| formula | symmetry | method | remark | result | measured |
|---|---|---|---|---|---|
| LiFeVO4 | P4322 | r2SCAN+U | - | maximum local moment m_max 3.74 μB; saturation magnetisation μ_0M_s 0.66 T; energetic preference for ferromagnetism over the lowest-lying alternative ordering -91 meV per magnetic atom | - |
| ScFeGe | P-62m | r²SCAN | - | maximum local moment m_max 2.79 μB; saturation magnetisation μ_0M_s 0.00 T; absolute DOS spin polarization at E_F 0.00 %; energetic preference for ferromagnetism over the lowest-lying alternative ordering -9.1 meV per magnetic atom | ordered moment = 0.53 μB (hexagonal Fe2P-type, single crystal, for Fe, 4 K, single-crystal neutron diffraction) |
| Co5Pt4Ga3 | C2/m | r²SCAN | - | maximum local moment m_max 1.85 μB; saturation magnetisation μ_0M_s 0.61 T; absolute DOS spin polarization at E_F 54 %; energetic preference for ferromagnetism over the lowest-lying alternative ordering 17 meV per magnetic atom | - |
| Ca15Sn16RuO48 | R3 | B3LYP | the magnetic order is undecided | maximum local moment m_max 1.23 μB | - |
| MoSn15Ge8Si7As | P1 | r2SCANh | the magnetic order is undecided | maximum local moment m_max 1.88 μB; saturation magnetisation μ_0M_s 0.00 T | - |
| LaBi22MoAs8Se24 | P1 | r2SCAN+rVV10 | the magnetic order is undecided | maximum local moment m_max 2.10 μB; saturation magnetisation μ_0M_s 0.02 T; energetic preference for ferromagnetism over the lowest-lying alternative ordering -1 meV per magnetic atom | - |
| Fe6CoPd3 | C2/m | r²SCAN | - | maximum local moment m_max 3.12 μB; saturation magnetisation μ_0M_s 1.82 T; absolute DOS spin polarization at E_F 59 %; energetic preference for ferromagnetism over the lowest-lying alternative ordering 29.4 meV per magnetic atom | - |
| AgNb2O6 | P21/c | r²SCAN | - | maximum local moment m_max 0.47 μB; saturation magnetisation μ_0M_s 0.00 T; energetic preference for ferromagnetism over the lowest-lying alternative ordering -6 meV per magnetic atom | - |